Simulation summary

Compound & Symmetry & System & Functional & Volume per atom [A^3/atom] & measured \\
\hline
TaNbSe$_{2}$Te$_{2}$ & P3m1 & - & PBE+D3(BJ) & 23.5 & - \\
InGaNAs & R3m & - & PET-OMat-S (machine-learned potential) & 19.5 & - \\
BiRuFe$_{2}$O$_{6}$ & R3 & - & PET-OMat-S (machine-learned potential) & 12.0 & - \\
Sb$_{4}$S$_{3}$Se$_{3}$ & Pmc2$_{1}$ & +3.6% uniaxial strain along [001] & PBE+D3(BJ) & 25.2 & - \\
Hf1 Nb1 O8 V1 Zr1 & I4̄, #82 & - & r2SCAN+D3(BJ) & 10.7 & - \\
BaSr$_{2}$Zr$_{3}$O$_{9}$ & P4/mmm & - & PBE & 14.9 & - \\
Hg4SSeTe2 & Pm & - & SevenNet-0 (machine-learned potential) & 33.0 & - \\
Ta$_{4}$WTi$_{2}$C$_{7}$ & Cm & -0.8% biaxial strain in the (001) plane & r2SCAN & 10.7 & - \\
zinc-blende ZnSe & F$\bar{4}$3m & -0.5% biaxial strain in the (001) plane & PET-OMat-S (machine-learned potential) & 23.5 & unstrained ZnSe (F-43m): volume = 22.55 Å³/atom (diffraction) \\
Pb2HfZrO6 & R3m & -1.2% biaxial strain in the (11-20) plane & PBE & 14.6 & - \\
GeSiO4 & I-4 & +1.5% biaxial strain in the (110) plane & PBE & 16.2 & - \\
MnP-type FeAs & Pnma & +2.4% biaxial strain in the (010) plane & MACE-MPA-0 (machine-learned potential) & 13.5 & unstrained FeAs (Pnma): volume = 13.82 Å³/atom (diffraction) \\
Cd$_{2}$Zn$_{3}$S$_{3}$Se$_{2}$ & R3m & - & Stillinger-Weber (force field) & 22.9 & - \\
In$_{2}$Ga$_{2}$AlAs$_{5}$ & R3m & - & PET-OMat-S (machine-learned potential) & 26.1 & - \\
RuTl$_{3}$ & P4$_{2}$/mnm & - & r2SCAN & 24.4 & - \\
HfNb & C2/m & - & MACE-MPA-0 (machine-learned potential) & 20.2 & - \\
half-Heusler TiPtSn & - & - & PBE & 20.1 & volume = 19.48 Å³/atom (diffraction) \\
Bi$_{2}$Sb$_{2}$Se$_{3}$Te$_{3}$ & Pm & - & PET-OMAD-S+D3(BJ) (machine-learned potential) & 28.0 & - \\
KLaZr2O6 & I-42m & -1.2% biaxial strain in the (001) plane & PBEsol & 13.5 & - \\
CdHgSTe & R3m & at 1 GPa & PBEsol+D3 & 27.7 & - \\
HfMoFe$_{2}$Sb$_{2}$ & R3m & +1.5% biaxial strain in the (0001) plane & PET-OMAD-S (machine-learned potential) & 17.5 & - \\
CaPbNb$_{2}$O$_{6}$ & Amm2 & - & PBEsol & 12.7 & - \\
LaPbAlNbO$_{6}$ & F$\bar{4}$3m & - & MACE-MPA-0 (machine-learned potential) & 12.4 & - \\
TiTa$_{2}$NbSi$_{8}$ & Pmm2 & - & PW91 & 15.0 & - \\
BAlN$_{2}$ & P3m1 & - & MACE-MPA-0 (machine-learned potential) & 8.2 & - \\
Pb$_{2}$MnO$_{4}$ & Fmmm & - & PBEsol & 13.0 & Pb2MnO4 (P-421c): volume = 14.98 Å³/atom (diffraction) \\
fluorite-type CoSi$_{2}$ & Fm$\bar{3}$m & -0.8% biaxial strain in the (001) plane & PBEsol & 12.4 & unstrained CoSi2 (Fm-3m): volume = 12.87 Å³/atom (diffraction) \\
W & Fm$\bar{3}$m & - & GFN1-xTB (tight binding) & 16.8 & W (Im-3m): volume = 15.85 Å³/atom (298 K, diffraction) \\
Cs$_{2}$FeCl$_{4}$ & I4/mmm & - & SevenNet-l3i5 (machine-learned potential) & 32.0 & - \\
NbP & P-6m2 & - & r2SCAN & 16.0 & - \\
Cu$_{2}$InGaO$_{4}$ & C2/m & at 7.5 GPa & r2SCAN & 11.7 & - \\
CrFe$_{2}$Al & Fm$\bar{3}$m & - & PBEsol & 11.0 & - \\